Computed values

Task: estimate the GGA-PBEsol result for TiVRhGa (F-43m).
Answer: atomic volume 14.1 Å3/atom

Q: What does GGA-PBEsol give for In2AlN3 (P3m1) (biaxially strained by -1% in the (0001) plane)?
A: The atomic volume is 13.6 Å3/atom.

Q: What does HSE06 give for NaAgGa2Te4 (I-4)?
A: The atomic volume is 32.6 Å3/atom.

Task: estimate the PET-OMat-S (machine-learned potential) result for stannite Cu2MnSnS4 (I-42m) (biaxially strained by +1% in the (110) plane).
Answer: atomic volume 20.8 Å3/atom

Task: estimate the r2SCAN-L result for InB3N3P (R3m).
Answer: atomic volume 9.7 Å3/atom

Q: What does optB88-vdW give for LiCdPTe4 (I-4) (-2.4% axial strain in the [110] direction)?
A: The atomic volume is 33.8 Å3/atom.

Q: What does HSE06 give for Li3CeBi2 (P-3m1)?
A: The atomic volume is 23.9 Å3/atom.
Experiment gives it a volume of 23.63 Å³/atom (200 K, diffraction).

Task: estimate the r²SCAN result for MgNbRuNi (F-43m).
Answer: atomic volume 14.6 Å3/atom

Task: estimate the HSE06 result for Ga2Se2Te (Immm).
Answer: atomic volume 25.1 Å3/atom
In experiments on Ga2Se2Te (I41md), the volume is 28.26 Å³/atom (diffraction).

Q: What does rVV10 give for PtPdTe3S (P3m1)?
A: The atomic volume is 24.1 Å3/atom.

Q: What does HSE03 give for Rh4Ni (I4/m) (at p = 5 GPa)?
A: The atomic volume is 12.8 Å3/atom.

Q: What does mBEEF give for SrGaPO (P3m1)?
A: The atomic volume is 19.9 Å3/atom.

Q: What does GGA-PBEsol give for KLuO2 (R3m)?
A: The atomic volume is 15.2 Å3/atom.

Q: What does r2SCAN+rVV10+SOC give for Ta3S2 (I4/mmm)?
A: The atomic volume is 17.4 Å3/atom.
In the lab, Ta3S2 (Aem2) shows a volume of 18.05 Å³/atom (diffraction).

Task: estimate the MS-B86bl result for In3As2 (R-3m).
Answer: atomic volume 24.4 Å3/atom

Task: estimate the r2SCAN+D3(BJ) result for ordered GaP0.5Sb0.5 (Cm).
Answer: atomic volume 23.9 Å3/atom

Q: What does r²SCAN give for Ga4AlN3As2 (Imm2)?
A: The atomic volume is 14.9 Å3/atom.

Task: estimate the PET-MAD-S 1.6 (machine-learned potential) result for ordered Sr0.5Ca0.5S (P4/mmm).
Answer: atomic volume 25.5 Å3/atom

Q: What does AM05 give for Ba2Sr2Zn (P4/mmm)?
A: The atomic volume is 46.2 Å3/atom.

Q: What does r²SCAN give for Ga6N5As (P31m)?
A: The atomic volume is 12.9 Å3/atom.

Q: What does OFR2 give for MgCdAg2 (Fm-3m)?
A: The atomic volume is 17.9 Å3/atom.
In experiments on it, the volume is 18.29 Å³/atom (diffraction).

Task: estimate the PET-OMAD-S (machine-learned potential) result for BeMg3Te4 (Cm) (-1% axial strain in the [010] direction).
Answer: atomic volume 30.1 Å3/atom

Q: What does AM05 give for BaZrO3 (I4/mcm)?
A: The atomic volume is 14.7 Å3/atom.
When BaZrO3 (Pm-3m) is measured, the volume is 14.73 Å³/atom (diffraction).

Task: estimate the B1WC result for SnSi3 (Pmmn) (-0.75% biaxial strain in the (010) plane).
Answer: atomic volume 22.7 Å3/atom